DFT results

According to PBEsol, LuYO3 in P3m1 (in the LaYO3 lattice) has a lowest optical phonon frequency at Γ (imaginary shown as negative) of 79.67 cm-1.
At the PBE level, RbO4I in F-43m (at 6 GPa) shows an a-axis lattice constant of 7.838 Å, a mass per unit volume of 3.813 g/cm^3, a shortest bond length from Rb to its first coordination sphere of 3.230 Å, a distance from rubidium to the furthest atom in its first coordination sphere of 3.230 Å and a change in cell volume of -22.92 %. Experiment gives RbO4I (tetragonal H0_4, I41/a) at ambient pressure a density of 3.918 g/cm³.
At the SevenNet-0+D3(BJ) (machine-learned potential) level, LaScSb2O6 in R3m shows an E_form of -2.42 eV/atom.
According to PBEsol, HfWO5 in Amm2 (in the TiWO5 lattice) has a calculated band-gap energy of 0.00 eV.
At the PBE+U level, Rb2CoF5 in C2/m shows a net magnetization of 0.00 μB per atom.
At the PBE level, In2Ga3Al3N8 in Pm (+2.25% shear strain between [001] and [010]) (remark: doubtful: the differences between the cells may be largely numerical noise or rounding) shows a me* of 0.17 m_e.
According to LAK, yttrium monoantimonide (YSb) in F-43m has a cell volume per atom of 43.8 Å³ per atom. When YSb (Fm-3m) is measured, the volume is 29.28 Å³/atom (diffraction).
At the revPBE level, KCO2 in Pbam (+4.5% shear strain between [010] and [001]) shows a me* of 1.72 m_e.
At the LDA level, zinc-blende GaAs in F-43m (+1% biaxial strain in the (001) plane) (remark: without LO-TO splitting) shows a top zone-centre optical mode of 269 cm-1. In experiments on unstrained GaAs (F-43m), the highest zone-centre phonon is 269 cm⁻¹ (far-infrared ellipsometry).
At the r2SCAN level, SnSiO4 in P21 (+1.5% [001] uniaxial strain) shows a me* of 0.58 m_e.
According to r2SCAN, Cd4S2TeSe in Amm2 has a cell volume per atom of 28.6 Å³ per atom.
At the GW (G0W0@PBE) level, LiSb2NbO6 in P4mm shows a calculated band-gap energy of 1.22 eV.
At the r2SCAN level, vanadium(III) nitride (VN) in P63/mmc (ε_biax = -1% in the (0001) plane) (remark: without LO-TO splitting) shows a top zone-centre optical mode of 609 cm-1.
At the LDA level, AlBAs2 in P-6m2 shows a density of states within about 0.4 eV of the Fermi energy of 0.342 states/eV per atom.
According to RPBE, boron carbide (B13C2) has a density of states within about 0.4 eV of the Fermi energy of 0.209 states/eV per atom.
At the PBE level, Hf2TiCr2Ge3 in Cmcm shows an a-axis lattice constant of 3.844 Å, a unit-cell edge length b of 10.73 Å and a lattice parameter c of 12.94 Å.